[GGA-PBE] tetragonal rutile SnO2 (001) surface, 8.0 Å thick film: ionization potential = 6.41 eV [lab value: SnO2 (rutile, P42/mnm): ionisation energy 8.5 eV]
[GGA-PBEsol] thortveitite-type In2Ge2O7 (110) surface, 10.5 Å thick film: ionization potential = 7.43 eV